{"compound": "SnSSe", "space_group": "#8", "system": "nanosheet, 2 layers", "method": "PBE+D3(BJ)", "remark": "doubtful", "ionization energy [eV]": 5.98}
{"compound": "ZnTe (zinc telluride)", "system": "(1 1 0) surface plane, 4.4 Å film", "lab value": "ionisation energy = 5.76 eV ((110) face)", "method": "HSE06@PBE", "ionization energy [eV]": 5.94}
{"compound": "(10-10) w-boron nitride surface", "space_group": "#186", "system": "13.2 Å film", "method": "hybrid DFT (HSE06)", "ionization energy [eV]": 7.30}
{"compound": "LiAlS2 (lithium aluminum disulfide)", "space_group": "#156", "system": "(11-20) surface plane, 5.6 Å film", "method": "PBEsol+D3", "ionization energy [eV]": 6.18}
{"compound": "(11-20) InAl2Sb3 surface", "space_group": "#156", "system": "8.8 Å film", "method": "DFT-PBE", "ionization energy [eV]": 4.74}
{"compound": "(10-10) Sc2InN3 surface", "space_group": "#164", "system": "11.2 Å film", "method": "DFT (r2SCAN)", "ionization energy [eV]": 3.73}
{"compound": "(10-10) wurtzite indium monoarsenide surface", "space_group": "#186", "system": "3.7 Å film", "lab value": "InAs (F-43m): ionisation energy = 5.3 eV (photoemission threshold)", "method": "PBE+D3(BJ)", "ionization energy [eV]": 5.01}
{"compound": "(1 0 0) Al5P2As3 surface", "space_group": "#44", "system": "4.0 Å film", "method": "DFT-PBEsol", "ionization energy [eV]": 5.81}
{"compound": "(1 0 0) Sc2S2Se surface", "space_group": "#119", "system": "3.8 Å film", "method": "DFT (LDA)", "ionization energy [eV]": 6.09}
{"compound": "WSSe", "space_group": "R3m", "system": "sheet, 3 layers", "method": "PBE+D3(BJ)", "remark": "doubtful", "ionization energy [eV]": 5.66}
{"compound": "AgBiO2", "space_group": "C2/m", "system": "(010) surface, 5.3 Å film", "method": "hybrid DFT (HSE06)", "ionization energy [eV]": 5.33}
{"compound": "MoSeTe", "space_group": "#164", "system": "nanosheet, 2 layers", "method": "DFT-PBE", "ionization energy [eV]": 5.43}
{"compound": "SnSe", "system": "(001) film, about 12 Å thick", "method": "rev-vdW-DF2", "ionization energy [eV]": 4.40}
{"compound": "ZrGeO4", "space_group": "Cmmm", "system": "(010) surface, 16.7 Å film", "method": "DFT (r2SCAN)", "ionization energy [eV]": 7.44}
{"compound": "(0 1 0) Ga3AlP2As2 surface", "space_group": "#8", "system": "8.0 Å film", "method": "DFT-PBE", "ionization energy [eV]": 5.25}
{"compound": "CdI2-type stannic selenide", "system": "nanosheet, 4 layers", "method": "DFT (LDA)", "ionization energy [eV]": 5.97}
{"compound": "Sb2Se2Te", "space_group": "#160", "system": "nanosheet, 3 layers", "method": "rev-vdW-DF2", "remark": "doubtful", "ionization energy [eV]": 5.68}
{"compound": "Pb3Se2Te", "space_group": "Immm", "system": "(100) surface, 4.5 Å film", "method": "LAK", "ionization energy [eV]": 4.68}
{"compound": "alpha-SnO", "space_group": "P4/nmm", "system": "sheet, 2 layers", "lab value": "SnO (P4/nmm): ionisation energy = 4.65 eV (film, p-type, measured in air, photoelectron spectroscopy in air)", "method": "DFT (LDA)", "ionization energy [eV]": 4.80}
{"compound": "3R-indium(II) selenide", "system": "nanosheet, 3 layers", "method": "PBE+D3(BJ)", "ionization energy [eV]": 5.47}
{"compound": "(0 0 1) Ir2SbAsS2 surface", "space_group": "#4", "system": "11.8 Å film", "method": "DFT-PBE", "ionization energy [eV]": 4.93}
{"compound": "In4TeSeS2", "space_group": "Cm", "system": "sheet, 1 layer", "method": "vdW-DF-cx", "remark": "doubtful", "ionization energy [eV]": 5.56}
{"compound": "beta-gallium monoselenide", "system": "nanosheet, 2 layers", "lab value": "GaSe (P-6m2): ionisation energy = 5.4 eV (ultraviolet photoemission in ultrahigh vacuum)", "method": "DFT (LDA)", "ionization energy [eV]": 5.70}
{"compound": "(0 1 0) MgCd2S3 surface", "space_group": "#44", "system": "6.1 Å film", "method": "DFT (r2SCAN)", "ionization energy [eV]": 6.33}